Calculated properties

When YRh3P (I4mm) is calculated with r²SCAN, the total magnetic moment per atom is 0.0 μB/atom.
We ran r²SCAN on tetragonal Na2ZnSnS4 and found that its total magnetic moment per atom is 0.0 μB/atom.
When orthorhombic BaMn2O3 (Immm, orthorhombic) is calculated with PBEsol, the E_form is -1.8 eV/atom.
We ran r²SCAN on monoclinic MgPt2Si2 (C2/m, monoclinic) and found that its bulk modulus K is 147 GPa.
We ran r²SCAN+U on rhombohedral Sr3MoO6 (R-3, rhombohedral) and found that its cell volume per atom is 16 Å³ per atom.
We ran r²SCAN on orthorhombic FeAlSi2 (Cmcm, orthorhombic) and found that its calculated density is 4.51 g cm⁻³, its decomposition energy (negative if stable) is 68 meV atom⁻¹, its cohesive energy per atom is 4.56 eV/atom and its density of states at the Fermi level is 0.37 per eV per atom.
When a (211) slab of cubic Ta2TcOs (Fm-3m, cubic) is calculated with r²SCAN, the surface energy σ is 3.0 J/m^2.
We ran r²SCAN on cubic HfMoBe4 (F-43m, cubic) and found that its calculated density is 7.44 g cm⁻³, its decomposition energy (negative if stable) is 82 meV atom⁻¹, its cohesive energy per atom is 4.73 eV/atom and its density of states at the Fermi level is 0.50 per eV per atom.
When orthorhombic Y2MnS4 (Cmc2_1, orthorhombic) is calculated with HSE06, the computed electronic band gap is 2.0 eV.
When monoclinic Ni3RhSi4 (Pm, monoclinic) is calculated with r²SCAN, the r2SCAN square-wire resistivity ρ (w = 8 nm, T = 300 K) is 26.7 μΩ-cm.
When a (110) slab of tetragonal PmIr2P2 (P4/nmm, tetragonal) (slab: large) is calculated with RPBE, the RPBE-calculated hydrogen adsorption energy ΔE_H* is -0.48 eV.
When YHf2N3 (C2/m) is calculated with r²SCAN, the cell volume per atom is 12 Å³ per atom.
When triclinic PbMg7Zn24O32 (P1, triclinic) is calculated with r²SCANh, the computed electronic band gap is 2.1 eV.
We ran HSE06 on monoclinic Rb2Bi4Se7 (P2_1/m, monoclinic) and found that its computed smallest direct gap is 1.19 eV and its computed band gap with SOC is 0.61 eV.
We ran r²SCAN on monoclinic K2Te2O5 (potassium ditellurite) (P2_1/c, monoclinic) and found that its separation between the self-trapped electron level and the bottom of the conduction band is 3.21 eV, its electron self-trapping energy is 1.17 eV and its E_CBM − E_level for an electron self-trapped on tellurium is 3.21 eV.
We ran r²SCAN+rVV10 on the (0001) surface of Bi2GeS4 (R-3m) and found that its E_vac − E_VBM is 6.2 eV.
When monoclinic YMoN3 (C2/c, monoclinic) is calculated with evGW0 from r²SCAN, the minimum direct band gap (evGW0) is 3.39 eV.
We ran r²SCAN on tetragonal CeC2 (I4/mmm) and found that its largest site-resolved magnetic moment is 0.73 Bohr magnetons, its saturation magnetic polarisation Js is 0.00 T, its Fermi-level spin polarization magnitude is 0.00 % and its E(lowest non-FM order) − E(FM) is -9 meV per magnetic atom. In experiments on CeC2 (I4/mmm), the ordered moment is 1.74 μB (tetragonal, for Ce, 4.2 K).
We ran r²SCAN on a neutral Mn vacancy in L12 MnPt3 (Pm-3m) and found that its M_tot(with vacancy) − M_tot(pristine) is -5.17 Bohr magnetons.
When a (001) slab of monoclinic BiSb3S6 (P2_1/m, monoclinic) is calculated with the study of adsorption in HSE06+D4 (starting from r²SCAN+rVV10's structures), the E_ads of CO (HSE06+D4) is -0.26 eV.
We ran r²SCAN on rutile hafnium oxide and found that its G is 109 GPa and its Young modulus is 281 GPa. Experimentally, HfO2 (P21/c) has a shear modulus of 109.2 GPa (powder, sonic resonance at room temperature). Experimentally, HfO2 (phase not stated) has a Young's modulus of 220 GPa.
We ran r²SCAN on trigonal ordered Sc4.5Al1.5N (P-3m1, trigonal) and found that its cell volume per atom is 19 Å³ per atom.
We ran r²SCAN+rVV10 on M'-gadolinium tantalate and found that its elongation ratio of the Wulff shape is 1.37, its equilibrium crystal shape (ECS) flatness is 1.14, its Wulff area fraction of the main facet family is 42 %, its weighted surface energy γ̄ (Wulff shape) is 1.239 J/m^2, its nanoparticle formation energy (size 5 nm) is -3.445 eV/atom and its Wadell sphericity of the Wulff polyhedron is 0.89.
When orthorhombic CuGeAsSe (Pca2_1, orthorhombic) is calculated with HSE06, the computed electronic band gap is 0.7 eV.